First-principles data

ordered In$_{0.25}$Ga$_{0.75}$N [Cm, no. 8] was studied in r2SCAN meta-GGA, where its gap slope with pressure equals 28.7 meV/GPa, its calculated gap slope with log volume equals -5.09 eV, its calculated least direct gap slope with log volume equals -5.09 eV and its hydrostatic bulk modulus equals 178 GPa. Pb$_{2}$(BO$_{3}$)F [P6$_{3}$/m, no. 176] was studied in r2SCAN meta-GGA, where its gap slope with pressure equals -14.7 meV/GPa, its calculated gap slope with log volume equals 0.48 eV, its calculated least direct gap slope with log volume equals 0.48 eV and its hydrostatic bulk modulus equals 32.7 GPa. Ba$_{2}$ZnRhO$_{6}$ [Fm-3m, no. 225] was studied in r2SCAN meta-GGA, where its gap slope with pressure equals 10.5 meV/GPa, its calculated gap slope with log volume equals -1.44 eV, its calculated least direct gap slope with log volume equals -1.44 eV, its log moment slope with log volume equals 0.17 and its hydrostatic bulk modulus equals 137 GPa. Within r2SCAN meta-GGA, SrPtSeO$_{6}$ [P312, no. 149] is found to have a gap slope with pressure of 28.6 meV/GPa, a calculated gap slope with log volume of -3.07 eV, a calculated least direct gap slope with log volume of -3.30 eV and a hydrostatic bulk modulus of 107 GPa. Within r²SCAN+rVV10, K2SbCl5 [P21/c] is found to have a gap slope with pressure of -13.2 meV/GPa, a calculated gap slope with log volume of 0.24 eV, a calculated least direct gap slope with log volume of 0.19 eV and a hydrostatic bulk modulus of 18.0 GPa. Rb$_{2}$CdSnTe$_{4}$ [I-42m, no. 121] was studied in r²SCAN+rVV10, where its gap slope with pressure equals -76.1 meV/GPa, its calculated gap slope with log volume equals 1.51 eV, its calculated least direct gap slope with log volume equals 0.82 eV and its hydrostatic bulk modulus equals 19.9 GPa. MnSc2Se4 [Fd-3m] was studied in r2SCAN meta-GGA, where its gap slope with pressure equals -30.9 meV/GPa, its calculated gap slope with log volume equals 1.99 eV, its calculated least direct gap slope with log volume equals 1.99 eV, its log moment slope with log volume equals 0.09 and its hydrostatic bulk modulus equals 64.4 GPa. BaCa(SeO$_{4}$)$_{2}$ [R-3, no. 148] was studied in r2SCAN meta-GGA, where its gap slope with pressure equals 31.3 meV/GPa, its calculated gap slope with log volume equals -1.45 eV, its calculated least direct gap slope with log volume equals -1.45 eV and its hydrostatic bulk modulus equals 46.4 GPa. Within r2SCAN meta-GGA, TiSn(BO$_{3}$)$_{2}$ [R-3, no. 148] is found to have a gap slope with pressure of -52.7 meV/GPa, a calculated gap slope with log volume of 5.81 eV, a calculated least direct gap slope with log volume of 5.80 eV and a hydrostatic bulk modulus of 110 GPa. Within r²SCAN+rVV10, C$_{22}$H$_{24}$La$_{2}$O$_{16}$ [P-1, no. 2] is found to have a gap slope with pressure of -171 meV/GPa, a calculated gap slope with log volume of 2.68 eV and a hydrostatic bulk modulus of 15.6 GPa. Within r²SCAN+rVV10, PbAcO$_{2}$Br [I4mm, no. 107] is found to have a gap slope with pressure of -27.7 meV/GPa, a calculated gap slope with log volume of 0.86 eV, a calculated least direct gap slope with log volume of -0.97 eV and a hydrostatic bulk modulus of 31.0 GPa. Within r2SCAN meta-GGA, KGa(SeO$_{3}$)$_{2}$ [Pnma, no. 62] is found to have a gap slope with pressure of 25.0 meV/GPa, a calculated gap slope with log volume of -0.97 eV, a calculated least direct gap slope with log volume of -0.97 eV and a hydrostatic bulk modulus of 38.7 GPa. Experiment gives LaPO4 (P21/c) a bulk modulus of 117 GPa (polycrystal). Within r2SCAN meta-GGA, LaPO$_{4}$ [P2$_{1}$/c, no. 14] is found to have a gap slope with pressure of 55.4 meV/GPa, a calculated gap slope with log volume of -6.27 eV, a calculated least direct gap slope with log volume of -6.38 eV and a hydrostatic bulk modulus of 113 GPa. As measured, MoSe2 (2H, P63/mmc) has a bulk modulus of 45.7 GPa (high-pressure X-ray diffraction). Within r²SCAN+rVV10, MoSe$_{2}$ [P-6m2, no. 187] is found to have a gap slope with pressure of -99.2 meV/GPa, a calculated gap slope with log volume of 3.40 eV, a calculated least direct gap slope with log volume of -0.63 eV and a hydrostatic bulk modulus of 34.3 GPa. (NH$_{4}$)$_{3}$Ta$_{2}$(NH)$_{3}$Cl$_{7}$ [Cmcm, no. 63] was studied in r²SCAN+rVV10, where its gap slope with pressure equals 27.1 meV/GPa, its calculated gap slope with log volume equals -0.52 eV, its calculated least direct gap slope with log volume equals -0.66 eV and its hydrostatic bulk modulus equals 19.3 GPa. Within r2SCAN meta-GGA, NaPbB$_{5}$O$_{9}$ [P2$_{1}$/c, no. 14] is found to have a gap slope with pressure of 90.0 meV/GPa, a calculated gap slope with log volume of -2.71 eV, a calculated least direct gap slope with log volume of -3.04 eV and a hydrostatic bulk modulus of 30.1 GPa. Ba3ZnPtO6 [R-3c] was studied in r2SCAN meta-GGA, where its gap slope with pressure equals 14.3 meV/GPa, its calculated gap slope with log volume equals -1.59 eV, its calculated least direct gap slope with log volume equals -2.12 eV and its hydrostatic bulk modulus equals 111 GPa. Ag2BeSiO4 [Pca21] was studied in r2SCAN meta-GGA, where its gap slope with pressure equals 6.7 meV/GPa, its calculated gap slope with log volume equals -0.85 eV, its calculated least direct gap slope with log volume equals -0.85 eV and its hydrostatic bulk modulus equals 127 GPa. Experiment gives Bi2O3 (alpha, monoclinic, P21/c) a bulk modulus of 85.4 GPa (powder, 300 K, high-pressure synchrotron XRD). Within r2SCAN meta-GGA, Bi$_{2}$O$_{3}$ [R-3c, no. 167] is found to have a gap slope with pressure of -44.6 meV/GPa, a calculated gap slope with log volume of 2.79 eV, a calculated least direct gap slope with log volume of 1.77 eV and a hydrostatic bulk modulus of 62.7 GPa. Within r²SCAN+U, Sr4MnRuO8 [Cmmm] is found to have a gap slope with pressure of -53.8 meV/GPa, a calculated gap slope with log volume of 6.80 eV, a calculated least direct gap slope with log volume of 6.80 eV, a log moment slope with log volume of 0.36 and a hydrostatic bulk modulus of 126 GPa. Sr7SnP6 [Ibam] was studied in r²SCAN+rVV10, where its gap slope with pressure equals 6.9 meV/GPa, its calculated gap slope with log volume equals -0.29 eV, its calculated least direct gap slope with log volume equals -0.34 eV and its hydrostatic bulk modulus equals 41.4 GPa. K$_{2}$MgCdSb$_{2}$ [P-4m2, no. 115] was studied in r²SCAN+rVV10, where its gap slope with pressure equals 45.4 meV/GPa, its calculated gap slope with log volume equals -1.22 eV, its calculated least direct gap slope with log volume equals -1.33 eV and its hydrostatic bulk modulus equals 26.9 GPa. Mg4N2S [Cmcm] was studied in r2SCAN meta-GGA, where its gap slope with pressure equals 44.4 meV/GPa, its calculated gap slope with log volume equals -4.58 eV, its calculated least direct gap slope with log volume equals -4.63 eV and its hydrostatic bulk modulus equals 103 GPa. Within r²SCAN+rVV10, Ti(H2PO4)(PO4) [P21/c] is found to have a gap slope with pressure of 45.0 meV/GPa, a calculated gap slope with log volume of -1.81 eV, a calculated least direct gap slope with log volume of -2.18 eV and a hydrostatic bulk modulus of 40.1 GPa.